Simulation summary

LaYNiMnO6 (space group R3) was studied in r²SCAN, where its ΔH$_{f}$ equals -2.81 eV per atom.
hexagonal HfRhSn (space group P$\bar{6}$2c) was studied in PBE, where its magnetization M equals 0.00 Bohr magnetons per atom.
monoclinic RbLiHfO$_{3}$ (space group C2/m) was studied in r2SCANh, where its magnetization M equals 0.00 Bohr magnetons per atom.
trigonal Li$_{3}$Cr$_{3}$V$_{2}$S$_{8}$ (space group P$\bar{3}$m1) (transition: Curie) was studied in r2SCAN+rVV10 fit to orders, Monte Carlo, where its T$_{C}$ (energy-mapping method) equals 256 K.
Within r2SCAN0, trigonal Na$_{2}$ZrF$_{6}$ (space group P312) is found to have a magnetization M of 0.00 Bohr magnetons per atom.
hexagonal Cs$_{2}$NaBi$_{3}$ (space group P6$_{3}$/mmc) was studied in PBE, where its ρ equals 6.05 g/cm^3, its signed distance to the hull of all other phases (positive above) equals 24 meV atom⁻¹, its cohesive energy equals 2.03 eV per atom and its total density of states (TDOS) at E$_{F}$ equals 0.15 per eV per atom.
Within PBE, hexagonal Bi$_{2}$O$_{3}$ (space group P6$_{3}$mc) is found to have a magnetization M of 0.00 Bohr magnetons per atom.
hexagonal CaLuY$_{3}$Si$_{3}$O$_{13}$ (space group P6$_{3}$) was studied in r²SCAN, where its V/N equals 12.2 Å³ per atom.
Within PBEsol+DMFT at 600 K with a fixed double counting, tetragonal Ni$_{4}$RhH$_{4}$ (space group I4/m) is found to have a magnetic-ion contribution to the states at the poorer edge of the DMFT gap (0 if there is no gap or a wide band sets it) of 0.0 %.
tetragonal Li$_{4}$WO$_{5}$ (space group I4) was studied in r²SCAN, where its ρ equals 5.48 g/cm^3, its signed distance to the hull of all other phases (positive above) equals 30 meV atom⁻¹ and its cohesive energy equals 5.21 eV per atom.
perovskite KTaO$_{3}$ was studied in HSE06, where its calculated energy band gap equals 3.60 eV. As measured, KTaO3 (Pm-3m) has a band gap of 3.57 eV (cubic perovskite, electroreflectance).
Within r2SCAN+rVV10, orthorhombic CuFeCl$_{4}$ (space group Cmcm) is found to have a ρ of 3.52 g/cm^3, a signed distance to the hull of all other phases (positive above) of 35 meV atom⁻¹ and a cohesive energy of 3.37 eV per atom.
tetragonal U$_{3}$Fe$_{5}$Ge$_{2}$ (space group P4/mmm) was studied in r²SCAN, where its V/N equals 15.4 Å³ per atom.
Within PBE, tetragonal KMnCrF$_{6}$ (space group P4/nmm) is found to have a ΔH$_{f}$ of -2.63 eV per atom.
Within r2SCAN+rVV10, rhombohedral SrPbF$_{6}$ (space group R$\bar{3}$) is found to have a magnetization M of 0.00 Bohr magnetons per atom.
NaMnSbO3 (space group P-1) was studied in r2SCAN+U, where its largest atomic magnetic moment equals 4.01 Bohr magnetons, its J$_{s}$ equals 0.00 T and its min(E$_{non}$-FM) − E$_{FM}$ equals -16 meV per magnetic atom.
Within r²SCAN, trigonal CsBaTa$_{2}$S$_{6}$ (space group P$\bar{3}$m1) is found to have a magnetization M of 0.00 Bohr magnetons per atom.
Within a study of an altermagnet's splitting in HSE06 (with r2SCAN's k-mesh correction), tetragonal Mg$_{4}$Ni$_{2}$PtO$_{8}$ (space group I4/mmm) (remark: from a coarse k-mesh) is found to have a HSE06 mean altermagnetic band splitting of 0.083 eV.
monoclinic Cs$_{4}$BiBr$_{3}$ (space group C2/m) was studied in r2SCAN+rVV10, where its ΔH$_{f}$ equals -1.64 eV per atom.
Within r2SCAN+rVV10, orthorhombic SBr$_{2}$ (space group Aea2) is found to have a magnetization M of 0.00 Bohr magnetons per atom.
Within HSE06, orthorhombic NaLi$_{2}$NbO$_{4}$ (space group Pmn2$_{1}$) is found to have a magnetization M of 0.00 Bohr magnetons per atom.
rhombohedral DyPtAuIn (space group R$\bar{3}$m) was studied in PBE, where its V/N equals 20.6 Å³ per atom.
Within a Pourbaix diagram (r2SCAN+U, with tabulated energies of ions and oxides), orthorhombic SrCaMn$_{2}$O$_{6}$ (space group Pmn2$_{1}$) (pH: 7) is found to have a ΔG$_{pbx}$ (pH 7, 1.23 V) of 0.21 eV per atom, a mole fraction of constituent elements other than O and H leached or evolved as gas at 1.23 V, pH 7 of 50 % and a volume of O-bearing solid corrosion products normalized to the volume of material consumed (pH 7, 1.23 V) of 0.5.
hexagonal NbMnGa (space group P$\bar{6}$2m) was studied in r²SCAN, where its ρ equals 7.69 g/cm^3, its cohesive energy equals 4.49 eV per atom and its total density of states (TDOS) at E$_{F}$ equals 0.35 per eV per atom.